Calculated properties

[rigid-ion Morse (force field)] copper oxide Cu₂O (Pn3̄m), +0.75% uniaxial strain along [001] (remark: without LO-TO splitting): highest Γ-point phonon frequency = 711 1/cm [observed: unstrained Cu2O (cuprite, Pn-3m): highest zone-centre phonon = 605 cm⁻¹ (single crystal, infrared reflectance with Kramers-Kronig transformation)]
[PET-MAD-S 1.6 (machine-learned potential)] cubic K₂SnCl₆ (Fm3̄m), +1.5% biaxial strain in the (001) plane (remark: without LO-TO splitting): highest Γ-point phonon frequency = 314 1/cm [observed: unstrained K2SnCl6 (Fm-3m): highest zone-centre phonon = 322 cm⁻¹ (powder, Raman spectroscopy)]
[rev-vdW-DF2] cubic K₃Bi (Fm3̄m) (remark: without LO-TO splitting): highest Γ-point phonon frequency = 112 1/cm
[rigid-ion Morse (force field)] O4 Si1 Ti1 (Cmmm), +3% biaxial strain in the (001) plane (remark: without LO-TO splitting): highest Γ-point phonon frequency = 911 1/cm